We ran PBE+D3(BJ) on an isolated sheet of MgO6Sn5 (space group Cm) (2 ML) (remark: doubtful) and found that its ionization potential is 4.81 eV.

We ran PBE+D3(BJ) on a sheet of BiSbSeTe2 (space group C2/m) (2 layers) and found that its cleavage energy is 0.44 J/m².

When AsBi4Ga4In4Sb3 (space group R3m) is calculated with PET-OMAD-S (machine-learned potential), the volume is 32.4 Å³ per atom.

We ran PET-MAD-S 1.6+D3(BJ) (machine-learned potential) on antimony triselenide (space group Pnma) and found that its volume is 27.9 Å³ per atom. When it is measured, the volume is 26.92 Å³/atom (diffraction).

When a sheet of 3R-MoTe2 (space group R3m) (2 layers) is calculated with HSE06@PBE (remark: doubtful), the ionization potential is 4.99 eV. When MoTe2 (P63/mmc) is measured, the ionisation energy is 4.9 eV ((0001) face, photoemission).

We ran PBE+D3(BJ) on an isolated sheet of antimony(III) telluride (space group Pnma) (2 ML) and found that its cleavage energy is 0.55 J/m².

We ran vdW-DF2 on Se-site Sb (site 2 of 3) in ordered HfSe1.5Te0.5 (space group P3m1) (1/12 substitution) and found that its density of states within about 0.4 eV of the Fermi level is 0.246 states/eV per atom.

We ran TPSS on the (001) surface of rutile MgF2 (space group P42/mnm) (10.8 Å film) and found that its ionization potential is 7.90 eV.